GGA-PBE gives InNPSc (P3m1) (remark: doubtful) a mean electronic relative permittivity of 8.986.

GGA-PBEsol gives perovskite BaS3Zr (+2% biaxial strain in the (100) plane) (remark: doubtful) a mean electronic relative permittivity of 8.173 and a long-wavelength refractive index (mean over directions) of 2.859.

GGA-PBEsol gives TeZn (remark: doubtful) a mean electronic relative permittivity of 9.054. Experiment gives it an electronic permittivity of 7.28 (sphalerite).

PBE+D3 gives ordered Mg0.5Zn0.5O (P3m1) a mean electronic relative permittivity of 3.728.

GGA-PBE predicts that Be3HgS3Se (P3m1) (remark: doubtful) has a mean electronic relative permittivity of 6.500.

r²SCAN gives BaTe3 (P-421m) (remark: doubtful) a mean electronic relative permittivity of 10.41 and a long-wavelength refractive index (mean over directions) of 3.226.

GGA-PBE gives CdI2-type SiS2 (P-3m1) a mean electronic relative permittivity of 7.100 and a long-wavelength refractive index (mean over directions) of 2.665.

GGA-PBEsol gives half-Heusler HfNiSi (+3% biaxial strain in the (001) plane, other dimensions held) (remark: doubtful) a mean electronic relative permittivity of 20.17 and a long-wavelength refractive index (mean over directions) of 4.491.

PBEsol+D3(BJ) gives B2H8Mg (P-3m1) a mean electronic relative permittivity of 2.759, a long-wavelength refractive index (mean over directions) of 1.661 and a birefringence (extraordinary less ordinary index) of -0.039.

GGA-PBEsol gives Cl3K2Na (P-3m1) (-2.4% biaxial strain in the (0001) plane) a mean electronic relative permittivity of 2.431, a long-wavelength refractive index (mean over directions) of 1.559 and a birefringence (extraordinary less ordinary index) of 0.010.

GGA-PBEsol gives AlGa2In3P6 (P31m) (+1% biaxial strain in the (0001) plane) (remark: doubtful) a mean electronic relative permittivity of 10.35 and a long-wavelength refractive index (mean over directions) of 3.217.

BLYP gives AlBN2 (P3m1) (+2.4% uniaxial strain along [0001], other dimensions held) a mean electronic relative permittivity of 4.787, a long-wavelength refractive index (mean over directions) of 2.188 and a birefringence (extraordinary less ordinary index) of 0.030.

GGA-PBE predicts that Mg2O3Zn (P-3m1) (-0.8% biaxial strain in the (0001) plane) has a mean electronic relative permittivity of 3.705, a long-wavelength refractive index (mean over directions) of 1.925 and a birefringence (extraordinary less ordinary index) of -0.010.

GGA-PBE predicts that K2NaAlF6 (Fm-3m) has a mean electronic relative permittivity of 1.997, a long-wavelength refractive index (mean over directions) of 1.413 and a birefringence (extraordinary less ordinary index) of 0.000. Experiment gives it a refractive index of 1.376 (at 589 nm).

DFT-LDA gives ordered Ga0.25Al0.75As (Cm) (+3% shear strain between [001] and [010]) (remark: doubtful) a mean electronic relative permittivity of 10.37 and a long-wavelength refractive index (mean over directions) of 3.220. In the lab, Ga0.25Al0.75As (alloy, F-43m) shows a refractive index of 3.027 (film, at 1550 nm, m-line grating coupling).

GGA-PBE predicts that Li2NbS6Ta (R3) (+2% biaxial strain in the (0001) plane) (remark: doubtful) has a mean electronic relative permittivity of 14.00 and a long-wavelength refractive index (mean over directions) of 3.742.